ordered InTe0.5Se0.25S0.25 (space group Fmm2, no. 42), P = 4 GPa by PBEsol -> mean atomic volume 24.9 Å^3/atom
Li2HOCl (space group Pnma, no. 62) by PBE -> mean atomic volume 15.3 Å^3/atom
K2NiF4-type Ca2GeO4 (space group I4/mmm, no. 139) by HSE03 -> calculated direct band gap 5.299 eV
HfSnGe2 (space group R3m, no. 160) by MACE-MPA-0 (machine-learned potential) -> lowest Γ-point phonon frequency excluding acoustic modes (imaginary reported as negative) 19.56 cm-1
rutile-type MgF2, +1.6% strain along the [110] axis, no transverse cell relaxation by PBE -> directional harmonic mean hole mass ⟨1/mh*⟩⁻¹ 3.128 m_0, energy difference ΔE with respect to the unstrained lattice 1.263 meV/atom, σ (uniaxial, tension positive) 2.912 GPa
Ni4Pd3 (space group R-3m, no. 166), alternating spin-up and spin-down (11-20) planes by PBEsol -> mean atomic volume 12.4 Å^3/atom
WGeSi (space group I4mm, no. 107), (001)-plane biaxial strain: +0.5% by PBE -> mean atomic volume 14.7 Å^3/atom
PdPtFeMn (space group Pmmm, no. 47), P = 5 GPa by PBEsol -> average DOS within approximately ±0.4 eV of the Fermi level 0.815 states/eV per atom, maximum site-projected spin moment 3.341 μB
half-Heusler BiCoZr, +0.75% [110] uniaxial strain by PET-OMAD-S (machine-learned potential) -> mean atomic volume 19.3 Å^3/atom
wurtzite GaP (space group P63mc, no. 186), (0001)-plane biaxial strain: +1% by PBE (remark: doubtful) -> ⟨ε∞⟩ 10.46, long-wavelength index of refraction (isotropic average) 3.234; vs experiment: unstrained GaP (F-43m): refractive index 3.02; unstrained GaP (cubic, F-43m): electronic permittivity 9.1
Sn2Co2Cu3Ag (space group R3m, no. 160) by PBEsol -> calculated bandgap energy 0.00 eV
rock-salt CaSe, +2.4% [111] uniaxial strain by PBEsol -> static relative permittivity 12.3; vs experiment: unstrained CaSe (Fm-3m): static permittivity 7.8
PtHfS4 (space group P2/m, no. 10), (100)-plane biaxial strain: +2% by PBE+D3(BJ) -> lowest Γ-point phonon frequency excluding acoustic modes (imaginary reported as negative) -72.95 cm-1
Al5W (space group P6322, no. 182) by PBE -> average DOS within approximately ±0.4 eV of the Fermi level 0.172 states/eV per atom
RhCuAl2 (space group P2/m) by MACE-MPA-0 (machine-learned potential) -> mean atomic volume 13.8 Å^3/atom
tetragonal rutile SnO2 by HSE06 -> calculated bandgap energy 3.01 eV; vs experiment: band gap 3.5 eV (n-type electrode)
TiTa2NbO8 (space group Immm), at 4 GPa by PBEsol -> mean atomic volume 11.2 Å^3/atom
GaZnScO4 (space group R3m, no. 160) by PBEsol -> conduction-band effective mass 0.25 m_0
Janus SnSSe by PBE+D3(BJ) -> Voigt–Reuss–Hill shear modulus 21.32 GPa, E_VRH 53.17 GPa, c11 113.3 GPa, c12 30.82 GPa, c13 15.47 GPa
AlSc2YN4 (space group I-4m2, no. 119), +1.5% [100] uniaxial strain by PBEsol -> calculated direct band gap 0.305 eV
Nb2TaC3 (space group P2/m, no. 10) by PET-OMat-S (machine-learned potential) -> mean atomic volume 11.4 Å^3/atom
SnCs2I6 (space group Fm-3m, no. 225) by LDA -> bulk modulus K 20 GPa
LaRbS2 (space group R-3m, no. 166), (10-10)-plane biaxial strain: +2.4% by PBEsol -> energy difference ΔE with respect to the unstrained lattice 7.729 meV/atom, mean in-plane stress σ∥ (positive = tensile) 1.679 GPa
rock-salt SiC by PET-MAD-S 1.6 (machine-learned potential) -> mean atomic volume 8.2 Å^3/atom; vs experiment: SiC (R3m): volume 10.33 Å³/atom (diffraction)